Computed values

SiGe (Pmma), -1.2% biaxial strain in the (100) plane; DFT-PBE; lattice constant a: 3.988 Å; lattice constant b: 3.927 Å; lattice constant c: 5.539 Å; density: 3.857 g/cm³; mean distance to the nearest neighbour: 2.396 Å; shortest distance from Ge to its first shell of neighbours: 2.409 Å
HfCo<sub>6</sub>Ge<sub>4</sub>Si<sub>2</sub> (P-6m2, hexagonal), biaxial ε<sub>∥</sub> = -1%, (11-20) plane; DFT (r2SCAN); lattice constant a: 4.931 Å; lattice constant c: 7.506 Å; density: 9.155 g/cm³; mean distance to the nearest neighbour: 2.369 Å; shortest distance from Si to its first shell of neighbours: 2.334 Å; longest distance from Si to its first shell of neighbours: 2.356 Å
ordered Cd<sub>0.5</sub>Hg<sub>0.5</sub>Te (Pmc2<sub>1</sub>, orthorhombic), [100] axis strained uniaxially by +1.2%; DFT (r2SCAN); lattice constant a: 4.698 Å; lattice constant b: 7.976 Å; lattice constant c: 7.596 Å; density: 6.629 g/cm³; mean distance to the nearest neighbour: 2.842 Å; shortest distance from Cd to its first shell of neighbours: 2.840 Å
orthorhombic perovskite barium metatitanate, biaxial ε<sub>∥</sub> = +1.2%, (001) plane; DFT (LDA); lattice constant a: 3.970 Å; lattice constant b: 5.655 Å; lattice constant c: 5.564 Å; density: 6.200 g/cm³; mean distance to the nearest neighbour: 2.063 Å; shortest distance from Ti to its first shell of neighbours: 1.870 Å [observed: BaTiO3 (Amm2): a = 3.99, b = 5.669, c = 5.682 Å (diffraction, on the paper's own axes); unstrained BaTiO3 (tetragonal, P4mm): density = 6000 kg/m³]
CuAu-ordered InGaSb2 (P-4m2); DFT (r2SCAN); lattice constant a: 4.483 Å; lattice constant c: 6.362 Å; density: 5.559 g/cm³; mean distance to the nearest neighbour: 2.718 Å; shortest distance from Ga to its first shell of neighbours: 2.686 Å; longest distance from Ga to its first shell of neighbours: 2.686 Å
Ga3AlAs4 (P3m1), -0.75% uniaxial strain along [0001]; DFT-PBEsol; lattice constant a: 4.017 Å; lattice constant c: 13.11 Å; density: 4.858 g/cm³; mean distance to the nearest neighbour: 2.458 Å; shortest distance from Al to its first shell of neighbours: 2.453 Å; longest distance from Al to its first shell of neighbours: 2.460 Å
hcp technetium (P6<sub>3</sub>/mmc, hexagonal); DFT-PBE; lattice constant a: 2.750 Å; lattice constant c: 4.400 Å; density: 11.29 g/cm³; mean distance to the nearest neighbour: 2.713 Å [observed: a = 2.74, c = 4.4 Å (cph), density = 11.5 g/cm³ (hexagonal, 293.15 K)]
Ga<sub>3</sub>P<sub>2</sub>Sb (Imm2, orthorhombic); DFT-PBE; lattice constant a: 4.057 Å; lattice constant b: 12.16 Å; lattice constant c: 5.733 Å; density: 4.614 g/cm³; mean distance to the nearest neighbour: 2.429 Å
SnSiGe2 (P3m1), +2.4% uniaxial strain along [11-20]; DFT-PBE; lattice constant a: 4.180 Å; lattice constant c: 13.68 Å; density: 4.616 g/cm³; mean distance to the nearest neighbour: 2.512 Å; shortest distance from Ge to its first shell of neighbours: 2.421 Å; longest distance from Ge to its first shell of neighbours: 2.685 Å
elemental selenium (Se) (P3<sub>1</sub>21, trigonal), biaxial ε<sub>∥</sub> = -0.75%, (0001) plane; PBE+D3(BJ); lattice constant a: 4.013 Å; lattice constant c: 5.154 Å; density: 5.472 g/cm³; mean distance to the nearest neighbour: 2.449 Å; shortest distance from Se to its first shell of neighbours: 2.449 Å; longest distance from Se to its first shell of neighbours: 2.449 Å [observed: unstrained Se (P3221): a = 4.355, c = 4.949 Å (diffraction); unstrained Se (grey, P3121): density = 4.8 g/cm³ (298 K)]
Pt<sub>3</sub>Se<sub>4</sub>Te<sub>2</sub> (P-3m1, trigonal), biaxial ε<sub>∥</sub> = -0.75%, (0001) plane; PBE+D3(BJ); lattice constant a: 3.846 Å; lattice constant c: 14.84 Å; density: 10.10 g/cm³; mean distance to the nearest neighbour: 2.575 Å; shortest distance from Pt to its first shell of neighbours: 2.543 Å; longest distance from Pt to its first shell of neighbours: 2.633 Å
tungsten(VI) sulfide (WS<sub>3</sub>) (P4/nmm, tetragonal), under 1.5 GPa; PBE+D3(BJ); lattice constant a: 6.280 Å; lattice constant c: 5.451 Å; density: 4.326 g/cm³; mean distance to the nearest neighbour: 2.210 Å; shortest distance from W to its first shell of neighbours: 2.121 Å; longest distance from W to its first shell of neighbours: 2.299 Å
In<sub>2</sub>Ga<sub>2</sub>NAs<sub>3</sub> (Pm, monoclinic); DFT-PBEsol; lattice constant a: 6.533 Å; lattice constant b: 3.869 Å; lattice constant c: 6.900 Å; density: 5.788 g/cm³; mean distance to the nearest neighbour: 2.292 Å; β of the conventional cell: 91.09 °
GeSi3C4 (R3m); DFT-PBEsol; lattice constant a: 2.934 Å; lattice constant c: 35.09 Å; density: 3.902 g/cm³; mean distance to the nearest neighbour: 1.832 Å
Ba<sub>7</sub>FePt<sub>2</sub>O<sub>12</sub> (R32, rhombohedral); PBE+U; lattice constant a: 10.28 Å; lattice constant c: 12.20 Å
MoNbCN (R3m, rhombohedral), under 12 GPa; DFT-PBE; lattice constant a: 3.102 Å; lattice constant c: 15.07 Å; density: 8.526 g/cm³; mean distance to the nearest neighbour: 2.125 Å; shortest distance from Nb to its first shell of neighbours: 2.168 Å; longest distance from Nb to its first shell of neighbours: 2.191 Å